Computed values

With SevenNet-l3i5 (machine-learned potential), we obtain for RuPtNi4Si6 in Pmm2 (remark: doubtful: it relaxed to a cell whose proportions differ from the given one's by over 8%) a formation energy from the elements of -0.50 eV per atom.

Calculations on tin tetrafluoride in C2/c, no. 15 with DFT-LDA (remark: doubtful) yield a directionally averaged hole effective mass (harmonic mean) of 2.337 mₑ.

With HSE06+D3(BJ), we obtain for S2Se6VW3 in P-6m2, no. 187 a maximum site-projected spin moment of 1.267 μB.

With DFT-LDA, we obtain for β′-RuTa ((100) biaxial strain, ε = +0.5%) a V/N of 15.3 Å³/atom. Measurements on unstrained RuTa (P4/mmm) find a volume of 15.96 Å³/atom (diffraction).

Calculations on Cd2Cu4S2Se6SiSn in Cm, no. 8 (+3% [001] uniaxial strain) with SevenNet-l3i5 (machine-learned potential) yield a V/N of 23.5 Å³/atom.

Calculations on AsGa8N4P2Sb in Cm, no. 8 with vdW-DF-cx yield a calculated bandgap energy of 0.00 eV.

Calculations on Hg4MgS2Se4Zn in Cm, no. 8 (in the unit cell of ZnCdHg4S2Se4) with HSE yield a calculated bandgap energy of 0.97 eV.

With DFT-LDA, we obtain for Ta2Ti2Cu3 in P3m1 a calculated bandgap energy of 0.00 eV.

Calculations on Cs3NaTe4 in Immm (-0.8% uniaxial strain along [001]) with B1WC yield a calculated bandgap energy of 1.19 eV.

With GGA-PBEsol, we obtain for B2Ir3 in Imma, no. 74 (-1.5% [001] uniaxial strain) a near-Fermi-level density of states (DOS, window half-width ≈ 0.2 eV) of 0.364 states/eV per atom, a total energy per atom referenced to zero strain of 3.910 meV per atom and a uniaxial stress σ (positive in tension) of -6.958 GPa.

With GFN1-xTB (tight binding), we obtain for TiPt7 in I4/mmm (+1% biaxial strain in the (001) plane) a total energy per atom referenced to zero strain of 0.928 meV per atom and a mean in-plane normal stress in the tension-positive convention of 1.333 GPa.

With GGA-PBEsol, we obtain for anatase hafnia (remark: doubtful) a lattice constant c of 10.46 Å.

With GGA-PBEsol, we obtain for zinc arsenide in P-3m1, no. 164 a bulk modulus B of 74 GPa.

Calculations on Al8Ni3Rh3Ru2 in P4/mmm, no. 123 (+1% (001) biaxial strain, out-of-plane dimension fixed) with v2-sregTM yield a near-Fermi-level density of states (DOS, window half-width ≈ 0.4 eV) of 0.352 states/eV per atom.

Calculations on BaO8Se2Tl2 in R-3m, no. 166 with r²SCAN (remark: doubtful) yield a directionally averaged hole effective mass (harmonic mean) of 2.516 mₑ.

Calculations on C14H16Cl2N2O6 in P-1, no. 2 (at 2 GPa) with HSE06+D3(BJ) (remark: doubtful) yield a directionally averaged hole effective mass (harmonic mean) of 3.954 mₑ.

Calculations on HfPbS3 in Pm-3m, no. 221 with SevenNet-0 (machine-learned potential) yield a formation energy from the elements of -0.98 eV per atom.

Calculations on Cd2MgY2Zn2 in P-1, no. 2 with HSE03 yield a near-Fermi-level density of states (DOS, window half-width ≈ 0.4 eV) of 0.502 states/eV per atom.

Calculations on AgBaSn6 in P4/mmm, no. 123 with r²SCAN yield a V/N of 30.5 Å³/atom.

Calculations on Ti2Au2AlGa in P-4m2 with GGA-PBEsol yield a second-order elastic constant C13 of 107.2 GPa, a second-order elastic constant C33 of 179.2 GPa, a second-order elastic constant C44 of 71.09 GPa, a polycrystalline Poisson's ratio ν (Hill average) of 0.319, a longitudinal wave velocity of the polycrystalline aggregate of 4.782 km/s and a polycrystalline shear wave velocity of 2.468 km/s.

Calculations on Co7In in Fm-3m, no. 225 with GGA-PBEsol (remark: without LO-TO splitting) yield a highest Γ-point phonon frequency of 314 cm⁻¹.

With r²SCAN, we obtain for Cu2STe in I-42d a bulk modulus B of 76 GPa.

With vdW-DF3-opt2, we obtain for SrAsF in Cmcm (remark: doubtful: the k-mesh, or the interpolation on it, may be too coarse) a near-Fermi-level density of states (DOS, window half-width ≈ 0.2 eV) of 0.143 states/eV per atom.

With HSE, we obtain for BTO in Amm2, no. 38 (+4.5% shear, axes [010] and [100]) a calculated E_g (direct) of 4.253 eV, a total energy per atom referenced to zero strain of 10.28 meV per atom and a shear stress τ of 5.652 GPa. In experiments on unstrained BaTiO3 (tetragonal, P4mm), the smallest direct gap is 3.13 eV (single crystal, 298 K, from k^2 extrapolation, optical absorption edge).